Simulation summary

lithium niobite (LiNbO₂), uniaxial strain ε = +1% along [112̄0] / HSE06 hybrid DFT / calculated band-gap energy: 2.28 eV
ordered In₀.₂₅Ga₀.₇₅P₀.₂₅As₀.₇₅ (R3m), uniaxial strain ε = +2% along [11̄00] / CHGNet 0.3.0 (machine-learned potential) (remark: without LO-TO splitting) / ω_max(Γ): 226 cm⁻¹
rubidium actinium bismuth sulfide (Rb₂AcBiS₄) (P2/m), under 4 GPa / HSE06 hybrid DFT / calculated band-gap energy: 2.66 eV
MgSc₄C₂S (P6̄m2) / GGA-PBEsol / calculated band-gap energy: 0.00 eV
ordered Ba₀.₅Sr₂.₅MgAg₂ (I4/mmm) / PET-MAD-S 1.6 (machine-learned potential) / aggregate shear-wave velocity VS: 1.726 km/s / Debye temperature (elastic): 179.9 K
magnesium platinum silver antimonide (MgPt₄AgSb) (P4/mmm) / PET-OMat-S (machine-learned potential) / volume: 17.7 Å3/atom
ordered HfTe₀.₂₅Se₀.₇₅ (C2) / PET-OMat-S (machine-learned potential) / volume: 20.6 Å3/atom
α-germanium monoselenide, biaxially strained by -1.5% in the (001) plane / r2SCAN+rVV10 (remark: without LO-TO splitting) / ω_max(Γ): 240 cm⁻¹; vs expt.: unstrained GeSe (gamma, hexagonal layered, P63mc): highest zone-centre phonon = 269 cm⁻¹ (Raman spectroscopy)